DFT results

Compound  Space group  Functional  Remark  Atomic volume [A^3/atom]  experiment
Ag2As2S3Te2Se  Cm  DFT-PBE  -  28.9  -
In2CdS4  Ama2  PET-MAD-S 1.6 (machine-learned potential)  -  26.3  In2CdS4 (Fd-3m): volume 22.48 Å³/atom (diffraction)
FeNi3  Fm-3m  DFT (LDA)  -  10.3  FeNi3 (Pm-3m): volume 11.14 Å³/atom (diffraction)
Y3LaP4  I4/mmm  MACE-MPA-0 (machine-learned potential)  -  24.0  -
AlGa3O6  Cm  DFT-PBEsol  -  10.2  -
NbAsO5  P4/nmm  SevenNet-0 (machine-learned potential)  -  13.7  -
VTiTe4  P2/m  rVV10  -  27.2  -
GaIn5Se4S2  Cm  r2SCAN+D3(BJ)  -  27.7  -
WN  P6_3mc  DFT-PBEsol  -  11.5  WN (P-6m2): volume 10.23 Å³/atom (diffraction)
Pb3BaHF7  Amm2  SevenNet-0 (machine-learned potential)  -  18.4  -
Sr2ZrSnO6  P4/mmm  DFT (r2SCAN)  -  13.8  -
Cd4TeSe3  P-43m  PBE+D3(BJ)  -  30.5  -
InGa2PAs2  Cm  PET-OMAD-S (machine-learned potential)  -  23.5  -
Nb3WO8  C2/m  MACE-MPA-0 (machine-learned potential)  doubtful: it relaxed to a cell whose proportions differ from the given one's by over 8%  12.5  -
SnZn2GeP4  I-4  CHGNet 0.3.0 (machine-learned potential)  -  22.0  -
Mo2S3Se  P2_1/m  rev-vdW-DF2  -  18.6  -
BiAgK2  Cmcm  DFT-PBE  -  37.1  BiAgK2 (C2221): volume 35.01 Å³/atom (diffraction)
Na4OBr2  I4/mmm  SevenNet-l3i5 (machine-learned potential)  -  22.4  volume 21.77 Å³/atom (diffraction)
Sc2O3  P-3m1  DFT-PBEsol  -  10.8  Sc2O3 (Ia-3): volume 11.92 Å³/atom (diffraction)
Cd2TeSe  P-4m2  PET-OMat-S+D3(BJ) (machine-learned potential)  -  31.6  -
Janus PtSSe  P3m1  optB88-vdW  doubtful: it relaxed to a cell whose proportions differ from the given one's by over 8%  20.2  -
BiCl3  Pm-3m  DFT-PBEsol  -  38.6  BiCl3 (Pna21): volume 27.58 Å³/atom (diffraction)
Al4AsSb3  Amm2  PET-OMAD-S (machine-learned potential)  -  27.5  -
Zn2TeS  P-4m2  DFT (LDA)  -  22.4  -
GaAl2As2Sb  P3m1  PET-OMat-S+D3(BJ) (machine-learned potential)  -  24.9  -
WNbSeS3  Cm  GFN1-xTB (tight binding)  -  16.7  -
SiGe7  P-43m  DFT (r2SCAN)  -  22.4  -
Ti2SrBaO6  P4/mmm  MACE-MPA-0+D3(BJ) (machine-learned potential)  -  12.4  -
ZrHf2Se6  C2/m  PBE+D3(BJ)  -  24.3  -
InLiRb2Cl6  Fm-3m  MACE-MPA-0 (machine-learned potential)  -  27.7  -
Al2Ga4PN5  C2  PET-OMAD-S+D3(BJ) (machine-learned potential)  -  12.2  -
SnGeSeTe  Pm  rVV10  -  29.7  -